Calculated properties

We ran DFT (PBEsol) on tetragonal Sr2TiZrO6 (P4/mmm, tetragonal) (at the lattice parameters of Ca2TiZrO6) and found that its electron effective mass is 0.57 electron masses. When trigonal WHfS3Se (P3m1, trigonal) is calculated with rev-vdW-DF2, the density is 7.201 g/cm³, the mean distance to the nearest neighbour is 2.503 Å, the lattice constant a is 3.456 Å, the lattice constant c is 11.98 Å and the mean distance from the Hf site to its 6 nearest neighbours is 2.514 Å. We ran GLLB-SC on orthorhombic LiBiSeTe (Pmn21, orthorhombic) (+3% strain along the [001] axis, no transverse cell relaxation) and found that its theoretical band gap is 1.80 eV. We ran HSE06+D3(BJ) on a sheet of CdSiCl6 and found that its ionization energy is 8.58 eV. When trigonal CdMgSSe (P3m1, trigonal) (under biaxial strain of +0.5% in the (11-20) plane) is calculated with B3LYP, the theoretical smallest direct gap is 2.553 eV. We ran DFT-LDA on monoclinic GeBiSbTe4 (P2, monoclinic) and found that its formation energy is -0.03 eV per atom. We ran PET-OMat-S+D3(BJ) (machine-learned potential) on YSc2N3 (P-3m1) and found that its volume is 12.3 Å³ per atom. When NbWMo2Se8 (Pmm2) (+3% biaxial strain in the (010) plane) is calculated with PBE+D3(BJ), the lattice constant a is 3.414 Å, the lattice constant b is 12.42 Å, the lattice constant c is 5.916 Å, the density is 7.286 g/cm³, the mean distance to the nearest neighbour is 2.555 Å and the shortest distance from W to its first shell of neighbours is 2.552 Å. We ran DFT (PBEsol) on orthorhombic Pb3ZrSn2O9 (Pmm2, orthorhombic) (under biaxial strain of +1% in the (001) plane) and found that its theoretical band gap is 1.70 eV. We ran DFT (r2SCAN) on monoclinic Cd5S4Se (Cm, monoclinic) and found that its formation energy is -0.78 eV per atom. We ran DFT (PBE) on orthorhombic Ta2Nb2C2TeS (Pmm2, orthorhombic) (uniaxially strained by +1% along [010]) and found that its longest distance from C to its first shell of neighbours is 2.382 Å and its mean transverse strain is -0.328 %. When beta-brass (CuZn) (under biaxial strain of -2.4% in the (110) plane) is calculated with DFT (PBEsol), the volume is 12.0 Å³ per atom. Experiment gives unstrained CuZn (Pm-3m) a volume of 12.77 Å³/atom (diffraction).